First-principles data

crystal	symmetry	method	volume [Å³/atom]	expt.
CaIn2Te	No. 139	r2SCAN+rVV10	30.6	-
BaHgAsH	No. 160	HSE06	37.8	-
Ti2CN	No. 166	r2SCAN+rVV10	9.7	-
Hg4ZrCl5	No. 38	r2SCAN+D4	30.7	-
ZrIBr	No. 62	vdW-DF3-opt2	28.4	-
cubic perovskite LiBaF3	-	r2SCAN+rVV10	12.4	-
KMo3O9	No. 8	r2SCAN+rVV10	11.7	KMo3O9 (C2/m): volume 13.59 Å³/atom (diffraction)
GaAlSeS2	Imm2	HSE06+D3	23.4	-
HBO2	No. 19	r2SCAN+rVV10	6.8	HBO2 (P21/c): volume 8.87 Å³/atom (diffraction)
zinc-blende CdTe	F-43m	PBE0	35.4	volume 34.01 Å³/atom (diffraction)
DySbOS2	No. 31	r2SCAN	20.9	-
Na8S3	No. 166	PBEsol	25.9	-